Calculated properties

| Crystal | Symmetry | Case | Functional | Remark | Computed band gap [eV] | expt. |
|---|---|---|---|---|---|---|
| PtSe | P4_2/mmc | - | HLE17 | - | 0.00 | - |
| MnGaSi | I4/mmm | +2% (001) biaxial strain | PBEsol+DMFT | - | 0.00 | - |
| WRh2 | Cmcm | - | DFT-HSE06 | - | 0.00 | - |
| NiPtAg2O4 | P2/m | uniaxial strain ε = +3% along [010] | DSH | doubtful: the k-points may have missed a band edge, or a crossing of bands | 2.13 | - |
| Rb2MgZnSTe2 | Cm | on the lattice of K2MgZnSTe2 | DFT-HSE06 | - | 3.16 | - |
| Sc3GaO6 | P-3m1 | - | revM11 | - | 9.66 | - |
| Ta4ZrNbC2N4 | Cm | - | DFT-HSE06 | - | 0.00 | - |
| MgCaTe2 | P4/mmm | - | HISS | - | 1.12 | - |
| Sr2Ru2NiIrAs4 | C222 | -1.2% (010) biaxial strain | DFT-PBEsol | - | 0.00 | - |
| Ti5Ga | Cmmm | uniaxial strain ε = +3% along [001] | mBEEF | - | 0.00 | - |
| WZr2TiN2 | Amm2 | - | DFT (LDA) | - | 0.00 | - |
| rock salt baria | Fm-3m | - | GW (G0W0@HSE06) | - | 3.75 | band gap = 3.98 eV (NaCl structure, 2 K, direct, at X) |
| LaCoPoO6 | P312 | +4.5% biaxial strain parallel to (0001), zero out-of-plane strain | DFT-HSE06 | - | 2.38 | - |
| Zn5Cu4 | I4/mmm | at 16 GPa | v2-sregTM | - | 0.00 | - |
| AgTaO3 | C2/m | +0.8% biaxial strain in the (010) plane | HISS | - | 3.94 | - |
| MgCo | P4/mmm | - | DFT-HSE06 | - | 0.00 | - |
| 2H-WSe2 | P63/mmc | - | HSE12 | - | 1.66 | band gap = 1.2 eV (indirect) |
| rhombohedral perovskite BiAlO3 | - | - | DFT (LDA) | - | 2.78 | - |
| Mg2Cd3Se5 | I-4m2 | -0.5% (001) biaxial strain | PBEsol+D3 | - | 1.40 | - |
| BaPb3O4 | I4mm | uniaxial strain ε = +0.75% along [100] | DFT-HSE06 | - | 2.75 | - |
| cubic gallium(III) antimonide | - | under +3.6% shear between [001] and [110] | DFT-HSE06 | - | 0.65 | unstrained GaSb (zinc blende, F-43m): band gap = 0.72 eV (300 K, optical absorption) |
| Sr3Ti2ZrO9 | P-3m1 | +2.4% biaxial strain parallel to (0001), zero out-of-plane strain | GW (G0W0@HSE06) | - | 3.96 | - |
| Li2ZnSi | F-43m | - | DFT (LDA) | - | 0.20 | - |
| Mo5PtAl2 | P-4m2 | using the Mo5CuAl2 cell parameters | vdW-DF2 | - | 0.00 | - |
| CuTiGe | I4/mmm | - | PBEsol+SOC | - | 0.00 | - |
| Rb2InSbTe4 | P2/m | on the lattice of Rb2YSbTe4 | DSH | - | 1.04 | - |
| YBS3 | C2/m | +1.5% (001) biaxial strain | DD-RSH-CAM | - | 2.51 | - |
| KAgCdSe2 | P2/c | - | DFT-r2SCAN | - | 2.00 | - |
| Hf2GeN | P6_3/mmc | - | LAK | - | 0.00 | - |
| YCu3P | I4mm | using the YRh3P cell parameters | HSEsol+SOC | - | 0.00 | - |
| Sc2InO | R-3m | - | DFT-r2SCAN | - | 0.00 | - |
| MoVSe4 | P-6m2 | - | rMS-RPBEl | doubtful: the gap is so narrow that the bands may be crossed or inverted | 0.09 | - |